DFT results

| crystal | symmetry | case | method | volume [Å³ per atom] | observed |
|---|---|---|---|---|---|
| Co1 Mo2 | Fm-3m, no. 225 | pressurized to 3 GPa | PBEsol | 14.9 | - |
| Pt10Tl2AsP | Pmmm | -0.8% uniaxial strain along [100] | PET-OMAD-S (machine-learned potential) | 16.1 | - |
| Al2 Ga2 Ge1 O8 | C2/m, no. 12 | uniaxial strain ∥ [010]: +0.5% | PET-MAD-S 1.6 (machine-learned potential) | 10.3 | - |
| Ti1 W4 | C2/m, no. 12 | uniaxial strain ∥ [010]: -2.25% | PBE | 16.0 | - |
| C4 Ge3 Si5 | Pm, no. 6 | under biaxial strain of +1.2% in the (100) plane | r2SCAN | 13.8 | - |
| C54 TiSi2 | - | pressurized to 12 GPa | LDA | 12.7 | TiSi2 (Fddd) at ambient pressure: volume = 14.14 Å³/atom (diffraction) |
| Ga5As4Sb | Cm | +4.5% uniaxial strain along [010] | GFN1-xTB (tight binding) | 25.5 | - |
| Cd1 Hg1 Se2 | R3m, no. 160 | - | PET-OMAD-S (machine-learned potential) | 28.5 | - |
| Bi4Te2Se | R-3m | - | PET-MAD-S 1.6 (machine-learned potential) | 34.3 | - |
| PbGeBr6 | P312 | - | LDA | 32.1 | - |
| Hf3 Zr1 | Pmm2, no. 25 | - | PBEsol | 21.8 | - |
| cubic perovskite RbMgF3 | - | - | PBEsol | 13.4 | - |